Simulation summary

## orthorhombic LiInGa (Pnma, #62), ISPIN = 1
r2SCAN results
volume: 20.3 Å³/atom

## orthorhombic Zn₂VN₃ (Cmc2₁, #36)
LDA results
formation energy: -0.65 eV/atom

## monoclinic Cs₂AlBS₄ (C2, #5)
DD-r²SCANH with spin-orbit coupling results
excess of the least direct gap over the band gap by DD-r2SCANH: 0.32 eV

## hexagonal Sc₂NCl (P6₃/mmc, #194)
r²SCAN+rVV10 results
density: 3.96 g/cm³
energy above competing phases: 82 meV/atom
cohesive energy: 5.58 eV/atom
states at Fermi level: 0.22 per eV per atom

## monoclinic In₂O₂(C₄O₄) (C2/m, #12)
r²SCAN+rVV10 results
static dielectric constant: 10.0

## orthorhombic KAuSe (Cmcm, #63)
r²SCAN, of the electrons alone results
refractive index: 2.153

## LiAgO2 (Pnma)
r²SCAN+rVV10 results
calculated band gap: 0.72 eV

## monoclinic Cs₂AuNbS₄ (P2₁/m, #11)
r²SCAN+rVV10 results
formation energy: -1.20 eV/atom

## orthorhombic Sr₂Pt (Pnma, #62)
LDA results
density: 6.33 g/cm³
states at Fermi level: 0.30 per eV per atom

## Bi2WO6 (Aea2)
HSE06 results
calculated band gap: 3.31 eV

## orthorhombic caesium aluminium hydride
r²SCAN+rVV10 results
volume: 18.9 Å³/atom

## trigonal DyGeBO₅ (P3₁, #144)
PBEsol results
largest longitudinal piezoelectric stress coefficient: 0.75 C/m²
largest longitudinal piezoelectric strain coefficient: 3.4 pC/N
largest longitudinal piezoelectric voltage coefficient: 33.7 mV m/N
largest piezoelectric shear coefficient: 7.1 pC/N
hydrostatic piezoelectric coefficient: 2.3 pC/N
largest coupling of a longitudinal thickness vibration: 1.3 %

## RbZnP (P63/mmc), temperature: 300
Boltzmann equation in r²SCAN results
mean lattice thermal conductivity at 300 K by the Boltzmann equation in r2SCAN: 4.07 W/(m K)

## rhombohedral RbAuH₂ (R-3m, #166)
r2SCAN results
bulk modulus: 11 GPa

## trigonal WReFe (P3m1, #156)
r2SCAN results
largest atomic moment: 2.91 μB
magnetisation: 0.79 T
size of the spin polarisation at Fermi level: 21 %
lead of parallel spins over the best other order: 110 meV per magnetic atom

## rhombohedral Li₃In₂ (R-3m, #166)
r2SCAN results
formation energy: -0.38 eV/atom
experimental value: formation enthalpy -130.5 kJ/mol (298 K, solution calorimetry in liquid tin)

## monoclinic Te₂Se (C2, #5)
r²SCAN+rVV10 results
magnetic moment: 0.00 μB/atom

## tetragonal CuAlGeSiAs₄ (I-4, #82)
r2SCAN results
magnetic moment: 0.00 μB/atom

## tetragonal SrMg₈Pt (P4/m, #83)
r2SCAN results
magnetic moment: 0.00 μB/atom

## orthorhombic BaZn₂O₃ (Cmc2₁, #36)
r²SCAN, for one domain at 0 K results
size of the longitudinal piezoelectric coefficient d along c: 6.0 pC/N

## tetragonal KIr₂As₂ (I4/mmm, #139)
phonons alone in PBEsol, at 300 K results
mean free path of electrons at 300 K: 8.3 nm

## trigonal Li₂NiAt₆ (P-31m, #162)
HSE06 with spin-orbit coupling results
band gap by HSE06 with spin-orbit coupling: 0.00 eV
inversion energy by HSE06 (negative if inverted): -0.14 eV

## orthorhombic RuPd₂ (Immm, #71)
PBEsol results
remark: the magnetic order is undecided
magnetic moment: 0.00 μB/atom

## pyrite-type osmium ditelluride
r2SCAN results
width of the hyperbolic range of photon energy: 0.00 eV
chroma C*: 1
lightness L*: 74
redness a*: -1
yellowness b*: 0.00
share of sunlight that a flat surface absorbs: 58 %